Calculated properties

Task: estimate the DFT-r2SCAN result for CaPd3Si2 (Imma).
Answer: net spin moment 0.0 μB/atom

Q: What does DFT-HSE06 give for monoclinic GeO₆Ta₂ (C2/c)?
A: The calculated direct band gap is 3.46 eV, the theoretical density is 7.76 g/cm3 and the E_compound − E_competing phases is 27 meV atom⁻¹.

Task: estimate the DFT-r2SCAN result for monoclinic BiCd₂K₃O₆ (C2/m).
Answer: E_form -1.4 eV atom⁻¹

Task: estimate the DFT-r2SCAN result for a tetragonal AgBaFSe(1 1 2) slab (P4/nmm).
Answer: surface energy σ 0.6 J/m²

Q: What does GW (G0W0 from HSE06) give for InSe (I4/mmm) (start: HSE06)?
A: The calculated bandgap is 0.2 eV.
Measurements on InSe (phase not stated) find a band gap of 1.3 eV (298 K, direct, bulk).

Q: What does DFT-HSE06 give for tetragonal Er₂O₆Te (P4₂/mnm)?
A: The theoretical density is 7.78 g/cm3 and the E_compound − E_competing phases is 59 meV atom⁻¹.

Q: What does DFT-r2SCAN give for Ca2NiIrO6 (P21/c)?
A: The shear modulus μ is 70 GPa and the elastic modulus (E) is 182 GPa.

Q: What does DFT-r2SCAN give for monoclinic Al₅V₄ (C2/m)?
A: The largest local moment is 1.61 Bohr magnetons, the magnetisation μ_0M is 0.00 T and the absolute value of the spin polarization at E_F is 0.00 %.

Q: What does DFT-r2SCAN give for an orthorhombic Cu₆Th₅(1 3 1) slab (Cmmm)?
A: The vacuum work function is 3.4 eV.

Q: What does r2SCAN+rVV10 give for trigonal NiRh₂Zn₃ (P3̄m1) (remark: 70% if the elements aren't told apart)?
A: The percentage of total facet area from the dominant form in the equilibrium morphology is 39 %.

Q: What does G0W0 with spin-orbit coupling give for Li2SnTeO6 (Pnn2)?
A: The calculated bandgap is 5.1 eV.
In experiments on Li2SnTeO6 (Pnn2), the band gap is 4.0 eV.

Task: estimate the r2SCAN+D4 result for rhombohedral As₃Te₄ (R3̄m).
Answer: V/N 27 Å3/atom

Q: What does DFT-r2SCAN give for Y3Co2B2N3 (I4/mmm)?
A: The net spin moment is 0.0 μB/atom.

Task: estimate the DFT-r2SCAN result for Y5Si2Sb2 (Cmce).
Answer: E_form -1.1 eV atom⁻¹

Task: estimate the DFT-r2SCAN result for orthorhombic GeSiZr (Cmcm).
Answer: V/N 18 Å3/atom

Q: What does DFT-r2SCAN give for orthorhombic Al₂Cu₃Pt₃ (Pmmm)?
A: The net spin moment is 0.0 μB/atom.

Q: What does r2SCAN+D4 give for trigonal Lu₂O₂S (P3̄m1)?
A: The bulk modulus K is 139 GPa.

Task: estimate the DFT-r2SCAN result for orthorhombic Cu₂S₂SiTe (Cmc2₁).
Answer: shear modulus μ 35 GPa and elastic modulus (E) 91 GPa

Q: What does r2SCAN+rVV10 give for orthorhombic Sn₂ThW (Pnma)?
A: The theoretical density is 11.07 g/cm3, the E_compound − E_competing phases is 455 meV atom⁻¹, the cohesive energy E_c is 5.43 eV atom⁻¹ and the density of states at the Fermi level is 0.80 per eV per atom.

Task: estimate the G0W0 from r2SCAN (with r2SCAN's spin-orbit coupling added) result for orthorhombic GaMg₂N₄P (Pmn2₁).
Answer: calculated direct QP gap (G₀W₀+SOC) 4.62 eV and calculated E_g,dir − E_g (G0W0+SOC) 0.00 eV

Q: What does DFT-HSE06 give for arsenopyrite-type RuSbTe (P2₁/c)?
A: The calculated direct band gap is 1.27 eV and the calculated band gap with SOC is 1.08 eV.
Experiment gives it a band gap of 0.5 eV (thermal gap, from data above 500 K, resistivity vs temperature) and a band gap of 0.5 eV.

Task: estimate the DFT-r2SCAN result for an orthorhombic C₂InNb₅(0 0 1) slab (Immm).
Answer: surface energy σ 2.0 J/m²

Q: What does DFT-r2SCAN give for the (110) surface of AgZn2GaO4 (I-42m)?
A: The surface energy σ is 1.1 J/m².

Q: What does HISS give for hexagonal AsGaOSr (P6₃mc)?
A: The calculated E_g (HISS) is 2.54 eV and the calculated HISS minimum direct gap minus fundamental gap is 0.00 eV.

Q: What does DFT-r2SCAN give for Si3C (P-4m2)?
A: The bulk modulus K is 132 GPa.

Task: estimate the DFT-r2SCAN result for orthorhombic O₇Tl₃W (Cmcm).
Answer: shear modulus μ 56 GPa and elastic modulus (E) 145 GPa

Task: estimate the DFT-HSE06 result for monoclinic MgSe₃Zn₂ (Cc).
Answer: calculated direct band gap 2.73 eV, calculated band gap with SOC 2.60 eV, theoretical density 4.48 g/cm3 and E_compound − E_competing phases 11 meV atom⁻¹

Task: estimate the DFT-r2SCAN result for monoclinic Al₂₄CoO₄₈Y₇ (C2).
Answer: V/N 11 Å3/atom

Task: estimate the r2SCAN+rVV10 result for monoclinic MnTa₂Te₆ (C2/m).
Answer: V/N 27 Å3/atom

Q: What does RPBE give for the (112) surface of TmPtGa5 (P4/mmm)?
A: The H adsorption energy (RPBE) is -0.13 eV.

Task: estimate the DFT-r2SCAN result for the (010) surface of Y2Pt4Ga3 (Cmce).
Answer: surface energy σ 1.3 J/m²

Q: What does DFT-r2SCAN give for a Chevrel-phase Mo₃Se₄(21̄1̄3) slab?
A: The vacuum work function is 5.4 eV.